Band gap: theory against experiment

Rh7B3 (P63mc)
- calculated, r2SCAN meta-GGA: 0.00 eV
- calculated, revTPSS: 0.00 eV
- measured: 0 eV (metallic, no gap)

LiInTe2 (I-42d)
- calculated, QSGW with the vertex: 2.99 eV
- calculated, HSE06+D3: 2.47 eV
- measured: 1.5 eV (tetragonal, direct)

NbAs (I41md)
- calculated, HSE06 hybrid DFT: 0.00 eV
- calculated, DFT-LDA: 0.00 eV
- calculated, r2SCAN meta-GGA: 0.00 eV
- calculated, DFT (PBE): 0.00 eV
- calculated, DFT (PBEsol): 0.00 eV
- measured: 0 eV (a metal, no gap)

MnPSe3 (R-3)
- calculated, DFT (PBEsol): 0.69 eV
- calculated, r2SCAN meta-GGA: 1.66 eV
- calculated, HSE06 hybrid DFT: 2.42 eV
- calculated, DFT (PBE): 0.97 eV
- calculated, PBE0: 3.31 eV
- measured: 2.27 eV (optical gap, at an unstated temperature, by optical absorption)
- measured: 2.5 eV